| compound | symmetry | case | theory | remark | volume [Å³/atom] | measured |
|---|---|---|---|---|---|---|
| Sc<sub>3</sub>GaO<sub>6</sub> | R3 | at 5 gigapascals | r²SCAN+D3(BJ)-ATM | - | 11.5 | - |
| Pb<sub>2</sub>MoO<sub>5</sub> | C2/m | uniaxial strain ∥ [010]: +1% | DFT-PBE | - | 18.7 | unstrained Pb2MoO5 (C2/m): volume = 16.98 Å³/atom (diffraction) |
| MgPr<sub>2</sub>Ni<sub>2</sub> | P4/mbm | - | DFT-PBE | - | 22.2 | - |
| CoNi<sub>2</sub>TeO<sub>6</sub> | R3 | - | DFT-PBE | - | 10.7 | - |
| SbB<sub>3</sub>N<sub>4</sub> | Imm2 | - | GFN1-xTB (tight binding) | - | 13.4 | - |
| w-BN | P6<sub>3</sub>mc | -0.8% equibiaxial strain in (11-20) | PET-OMAD-S (machine-learned potential) | - | 5.8 | unstrained BN (F-43m): volume = 5.91 Å³/atom (diffraction) |
| TiMoSSe<sub>3</sub> | P3m1 | -1% equibiaxial strain in (0001) | GFN1-xTB (tight binding) | doubtful: it relaxed to a cell whose proportions differ from the given one's by over 8% | 18.9 | - |
| Li2BeSiO4 | Pc | +1.5% uniaxial strain along [010] | CHGNet 0.3.0+D3(BJ) (machine-learned potential) | - | 8.8 | unstrained Li2BeSiO4 (Pc): volume = 8.88 Å³/atom (diffraction) |
| Sn<sub>3</sub>Ge<sub>6</sub>Si | R3m | -0.5% equibiaxial strain in (0001) | MACE-MPA-0 (machine-learned potential) | - | 26.2 | - |
| orthorhombic BiF<sub>3</sub> | - | -4.5% equibiaxial strain in (001) | DFT-PBE | - | 14.7 | unstrained BiF3 (Fm-3m): volume = 12.10 Å³/atom (295 K, diffraction) |
| Ir<sub>2</sub>CoAl<sub>3</sub> | C2/m | uniaxial strain ∥ [010]: +2.4% | SevenNet-0 (machine-learned potential) | - | 13.2 | - |
| CoFe<sub>2</sub> | Fmmm | - | DFT-PBE | - | 11.5 | - |